Calculations on NaSbO2 (Pbca) with r²SCAN yield a V/N of 18 Å³/atom.
With PBEsol, we obtain for Hf2Al (I4/mcm) a V/N of 20 Å³/atom.
With r²SCAN, we obtain for C49 HfSi2 (Cmcm) a V/N of 16 Å³/atom. As measured, it has a volume of 16.23 Å³/atom (diffraction).
Calculations on In2Ti2O7 (C2/m) with r²SCAN+rVV10 yield a V/N of 14 Å³/atom.
Calculations on Ti6ZnSn (P-6m2) with r²SCAN yield a V/N of 17 Å³/atom.
With HSE06, we obtain for Tm2Ti2O7 (Fd-3m) a V/N of 11 Å³/atom.
With r²SCAN+rVV10, we obtain for DyBiSe3 (R3m) a V/N of 28 Å³/atom.
With r²SCAN, we obtain for Cu4TiTe4 (I-42m) a V/N of 24 Å³/atom.
With r²SCANh, we obtain for AlVW2O8 (P2/c) a V/N of 10 Å³/atom.
With r²SCAN+rVV10, we obtain for Ag2CdSnTe2Se2 (C2) a V/N of 30 Å³/atom.
With r²SCAN, we obtain for HfPd6Pb (P4/mmm) a V/N of 16 Å³/atom.
With r²SCAN, we obtain for ordered BeSiAs0.5P1.5 (C2) a V/N of 17 Å³/atom.
With r²SCAN+rVV10, we obtain for Cd4MnTeSe4 (I-4) a V/N of 29 Å³/atom.
Calculations on YFeSi (P4/nmm) with vdW-DF-cx yield a V/N of 17 Å³/atom.
Calculations on Eu2Zn2P3 (C2/m) with r²SCAN+rVV10 yield a V/N of 20 Å³/atom. Experimentally, it has a volume of 21.38 Å³/atom (200 K, diffraction).
With LDA, we obtain for W4Cr5 (I4/mmm) a V/N of 13 Å³/atom.